Calculated properties

Compound; Symmetry; System; Theory; Theoretical band-gap energy [eV]; experiment
ordered Ba0.5Sr0.5TiO3; P4/mmm; (100)-plane biaxial strain: +2.4%; PBE0; 3.88; Ba0.5Sr0.5TiO3 (alloy, Pm-3m): band gap = 3.46 eV (film, optical absorption edge)
ordered ZnS0.6Se0.4; R3m; uniaxial strain ε = +2.4% along [1-100]; PBE+D3; 1.87; -
Al2AsB2N3; Pmm2; under 2 GPa pressure; PBEsol; 0.80; -
AgLiSe; P4/nmm; -; PBE; 0.38; -
ordered InTe0.5Se0.5; R3m; -; B3LYP; 0.87; -
Ge2NiSi2Ti; C2; under 10 GPa pressure; LDA; 0.00; -
cubic cesium lead bromide; -; -; HSE06@PBE; 2.39; -
INaO4; I4_1/a; +2.4% strain along the [110] axis, no transverse cell relaxation; HSE06@PBE; 3.99; -
rutile HfO2; P42/mnm; +2% biaxial strain in the (001) plane; HSE06@PBE; 5.61; unstrained HfO2 (phase not stated): band gap = 5.68 eV
CaGeSe3; -; sheet; PBE; 0.00; -
GeO4Ti; Cmmm; -; HSE06; 2.81; -
rock salt sodium chloride; Fm-3m; uniaxial strain ε = +1% along [001]; GW (G₀W₀@PBEsol); 7.96; unstrained NaCl (NaCl structure, Fm-3m): band gap = 8.5 eV (approximate value)
GeHfO7Y2; Cm; uniaxial strain ε = +1.6% along [010]; HSE06@PBE; 6.05; -
InSe; -; sheet; HSE06@PBE; 2.07; -
tungsten disulfide; -; 2D slab; HSE06@PBE; 2.32; -
Al2BiLaO6; Fm-3m; -; PBEsol; 2.16; -